[HSE06@PBE] SnGe5C6 (P31m): calculated electronic band gap = 3.1 eV
[PBE] GaLi2PTe (P4/mmm, #123): density of states within about 0.4 eV of the Fermi energy = 0.241 states/eV per atom
[PET-MAD-S 1.6 (machine-learned potential)] Sc3LiNa2N3Cl3 (Cm, #8): bulk modulus B_0 = 64 GPa
[LDA] Sn3TiSe8 (C2/m, #12), Sb_{Se} defect (site 3 of 4), dopant: Sb, 6.25%: density of states within about 0.4 eV of the Fermi energy = 0.288 states/eV per atom
[r2SCAN+rVV10] ordered PtS0.4Se1.6 (P-3m1, #164), Se_{i}⁰ defect, simulation box of 45 atoms: density of states within about 0.4 eV of the Fermi energy = 0.197 states/eV per atom
[PBE] Sc4AlYN6 (Cm, #8): V/N = 12 A^3/atom
[PBE0@PBE] SnPbO2 (Imma, #74), 2D sheet, 1-layer-thick film: calculated electronic band gap = 4.1 eV
[LDA] NiSi, (001)-oriented film, approx. thickness 8 Å, Al instead of the outermost Si (remark: doubtful): density of states within about 0.2 eV of the Fermi energy = 0.353 states/eV per atom
[PBE] Ni4Co2P3 (Amm2, #38): average nearest-neighbor distance around Co (CN = 4) = 2.381 Å
[PBE] LuLaO3 (P3m1, #156), Sc_{Lu} defect, 1 of 6 replaced: substitution energy = 0.6 eV
[r²SCAN] α-quartz SiO2 (P3221), neutral O interstitial, 27-atom cell: calculated maximum gap around the Fermi energy = 5.723 eV, calculated HOMO-LUMO energy gap ΔE_HL = 5.723 eV; vs measured: undoped SiO2 (quartz, P3121): band gap 9.0 eV (approximate)
[r2SCAN+rVV10] ordered Mo0.5W0.5Se2 (P-6m2, #187): calculated maximum gap around the Fermi energy = 1.031 eV, calculated HOMO-LUMO energy gap ΔE_HL = 1.031 eV; vs measured: Mo0.5W0.5Se2 (monolayer, P63/mmc): optical gap 1.65 eV (monolayer, 12 K, photoluminescence)
[PET-OMAD-S (machine-learned potential)] Li2GeWO6 (R-3, #148): lowest zone-center optical phonon frequency (negative if imaginary) = -112.0 cm-1
[r²SCAN] W3Nb2 (Fmmm, #69), V_{W}⁰ defect (8-fold site), niobium-rich, 35 atoms/cell: formation enthalpy = 4.2 eV
[r²SCAN] Ga2AlLi3S3Se3 (010) surface (Cm, #8), 16.5 Å slab: IP = 5.7 eV
[r²SCAN] ordered Si0.5Ge0.5 (100) surface (I-4m2, #119), film thickness: 5.9 Å, termination: H: EA = 3.2 eV